According to r2SCAN+U, CsTi2F7 (P4/mmm) has a density of 3.58 g/cm³ and an energy above competing phases of 12 meV/atom.

According to r2SCAN+rVV10, TlSnSbSe3 (P63) has a Debye mean of the sound speeds of 1.40 km/s, a highest sound speed in any direction of 2.71 km/s, a lowest sound speed in any direction of 1.13 km/s, an acoustic impedance of a polycrystal of 15.5 MRayl and a least lattice thermal conductivity at 300 K by Cahill's model of 0.28 W/(m K).

According to DFT (r2SCAN), Mn2Fe2N (P4/mmm) has a bulk modulus of 165 GPa.

At the DFT (PBEsol) level, Zr2CuAs2 (P63/mmc) shows a density of 7.52 g/cm³ and a states at Fermi level of 0.50 per eV per atom.

According to DD-r2SCANH with spin-orbit coupling, LiLaB2O5 (C2221) has an excess of the least direct gap over the band gap by DD-r2SCANH of 0.22 eV.

At the DFT (PBE) level, VFe (Pm-3m) (NSP calculation) shows a volume of 12 Å³ per atom. Measurements on VFe (Pm-3m) find a volume of 12.32 Å³/atom (diffraction).

At the DFT (r2SCAN) level, Ti3FeIr4B2 (P4/mbm) shows a magnetic moment of 0.0 μB per atom.

According to DD-r2SCANH with spin-orbit coupling, Cu3ScS3 (P-31m) has an excess of the least direct gap over the band gap by DD-r2SCANH of 0.11 eV.

According to r2SCAN+U, Mn2O3(OH) (Ima2) has a formation energy of -1.7 eV per atom.

At the r2SCAN+U level, Cs2FeO(PO4) (P21/m) shows a largest atomic moment of 3.71 μB, a magnetisation of 0.00 T and a lead of parallel spins over the best other order of -214 meV per magnetic atom.

At the DFT (r2SCAN) level, Mn3ReN4 (P-43m) shows a formation energy of -0.4 eV per atom.

According to DFT (r2SCAN), Na3Ga5O9 (C2) has a formation energy of -2.0 eV per atom.

At the DFT (PBE) level, ReSi (rhenium monosilicide) (Pm-3m) shows a density of 13.34 g/cm³, an energy above competing phases of 167 meV/atom, a cohesive energy of 6.35 eV/atom and a states at Fermi level of 0.59 per eV per atom. As measured, ReSi (FeSi type (B20), P213) has a density of 13.1 g/cm³ (X-ray).

According to DFT (PBE), CrVN2 (P-6m2) has a formation energy of -0.8 eV per atom.

According to r2SCAN+rVV10, Cs2CaSiTe4 (I-42m) has a volume of 39 Å³ per atom.

At the r2SCAN+rVV10 level, BiMgO2Cl (P21/m) shows a magnetic moment of 0.0 μB per atom.